β-ZrSi (Cmcm) | r2SCAN | shear modulus G: 98 GPa | modulus of elasticity: 242 GPa
strontium lanthanum gallium oxide SrLaGa3O7 (Cmm2) | r2SCAN, quasi-harmonic to first order | α_V/3 at 300 K (r2SCAN): 8.6 ppm/°C | average linear thermal expansion coefficient from 300 to 1000 K calculated with r2SCAN: 9.8 ppm/°C | r2SCAN-calculated mean Grüneisen constant at 300 K: 1.21 | isochoric temperature derivative of pressure at 300 K from r2SCAN: 2.71 MPa/K
Bi2Sb2Se3 (R-3m) | HSE06 with spin-orbit coupling | signed inversion gap at the HSE06 level (positive if normal, negative if inverted): -1.32 eV | HSE06 band gap including spin–orbit coupling: 0.11 eV | topologically nontrivial band gap calculated with HSE06: 0.00 eV
β-B2O3 (Cmc21), temperature: 300, grain: 20 | Boltzmann equation in PET-MAD, on a structure that the potential relaxed and DFT didn't | off-diagonal fraction κ_OD/κ_L at 300 K (phonon Boltzmann transport, MLFF): 0.31 % | fraction of the scattering of heat-carrying phonons arising from four-phonon (4ph) processes at 300 K in a Boltzmann transport calculation with a machine learning interatomic potential (MLIP): 2.1 % | phonon mean-free-path at a normalised accumulated thermal conductivity of 0.5 at 300 K (Peierls–Boltzmann equation, ML interatomic potential): 144.5 nm | lattice thermal conductivity along the a axis at 300 K from the Boltzmann transport equation with a machine learning interatomic potential: 111.78 W m-1 K-1 | lattice contribution to the thermal conductivity along b at 300 K (Boltzmann transport, ML interatomic potential): 96.89 W m-1 K-1 | c-axis lattice thermal conductivity at 300 K from the Boltzmann transport equation with a machine-learned potential: 103.64 W m-1 K-1 [expt.: B2O3 (amorphous): thermal conductivity 0.58 W/(m K) (300 K)]
YSF (P63/mmc) | r2SCAN+rVV10 | atomic volume: 19.6 Å^3/atom [expt.: volume 19.75 Å³/atom (diffraction)]
barium strontium dysprosium oxide BaSrDy4O8 (Pmc21) | PBE0 (remark: 4f levels left out) | calculated band gap: 5.67 eV
lithium magnesium fluoride Li2MgF4 (P4122), (001)-oriented surface | r2SCAN+rVV10 | E_surf: 0.76 J m-2
Ca-Zr-Ir compound CaZr2Ir2 (I4/mmm) | the Boltzmann equation for a metal (r2SCAN, scaled by Ziman's formula, with PBEsol's spin-orbit correction) | electrical resistivity due to phonon scattering at 77 K in the Ziman approximation, using r2SCAN with any correction for spin-orbit interaction: 6.43 micro-ohm cm